Calculated properties

Within PBE, cubic diamond (carbon) (+1.6% equibiaxial strain in (001), other strain components zero) is found to have a calculated lowest direct bandgap of 5.235 eV. When unstrained C (diamond, Fd-3m) is measured, the smallest direct gap is 7.3 eV.
ordered K0.75Na0.25F (space group Pm-3m, cubic) was studied in PBEsol, where its shear modulus (VRH average) equals 19.96 GPa, its polycrystalline Young's modulus (Hill) equals 50.60 GPa, its maximum zone-centre phonon frequency ω_max of the modelled cell equals 241.8 cm⁻¹, its polycrystalline Poisson's ratio ν (Hill average) equals 0.268, its isotropic aggregate VP equals 4.934 km/s and its transverse wave speed cT in a polycrystalline solid equals 2.778 km/s.
BeCdSSe (space group P3m1) was studied in PBE0@PBE, where its calculated lowest direct bandgap equals 2.684 eV.
Within PBE, L12 In3Y ((001) biaxial strain, ε = -1.5%) is found to have a DOS near EF (about ±0.2 eV) of 0.452 states/eV per atom, a strain energy of 6.335 meV per atom and an average in-plane normal stress (+ tensile, − compressive) of -1.823 GPa.
Within PBE, IrCu (space group P-6m2) is found to have a bulk modulus of 234 GPa.
ZnO (zinc oxide) (space group F-43m, cubic) was studied in PBE+D4+U, where its volume per atom equals 10.9 Å3/atom. When ZnO (P63mc) is measured, the volume is 11.90 Å³/atom (293 K, diffraction).
Within PBEsol, GaHSiSr (space group P3m1, trigonal) ((0001) biaxial strain, ε = -2%) is found to have a lattice parameter a of 4.066 Å, a unit-cell edge length c of 4.915 Å, a D_calc of 4.399 g/cm³, a d_min(Sr–first shell) of 2.389 Å, a maximum first-shell bond length around strontium of 2.389 Å and a strain perpendicular to the (0001) plane of 1.530 %. As measured, unstrained GaHSiSr (P3m1) has a = 4.188, c = 5.003 Å (diffraction).
AuCuSn2 (space group P-3m1) was studied in PBEsol, where its volume per atom equals 20.3 Å3/atom.